Simulation summary

Within mBEEF, trigonal LaNiO6Br (space group P312, trigonal) (remark: not the ground state) is found to have a cell volume per atom of 12.7 Å³ per atom. Within PBE0, trigonal InAl5SbAs5 (space group P3m1, trigonal) (at 4 GPa) is found to have a calculated E_g^dir of 1.997 eV and a median energy of optical transitions of 5.659 eV. rhombohedral Cd4Be3S6Se (space group R3m, rhombohedral) was studied in GGA-PBEsol, where its calculated band gap E_g equals 0.83 eV. Within HISS, tetragonal Pt5AgSe (space group P4/mmm, tetragonal) is found to have a cell volume per atom of 16.1 Å³ per atom. In experiments on As2Se3 (P21/c), the band gap is 1.99 eV (an indirect gap, at 10 K, by electroabsorption, on a single crystal). monoclinic As2Se3 (space group C2/m, monoclinic) (-1% uniaxial strain along [010]) was studied in rev-vdW-DF2, where its calculated band gap E_g equals 0.56 eV. Within GW (G₀W₀@PBE), hexagonal WC (space group P-6m2, hexagonal) is found to have a N(E) within ~0.2 eV of E_F of 0.118 states/eV per atom. Within r²SCAN, tetragonal MgAs2O6 (space group P-42_1m, tetragonal) is found to have a cell volume per atom of 9.7 Å³ per atom. Within rev-vdW-DF2, VPt4Se10 (space group C2/m) is found to have a net magnetization of 0.10 μ_B/atom.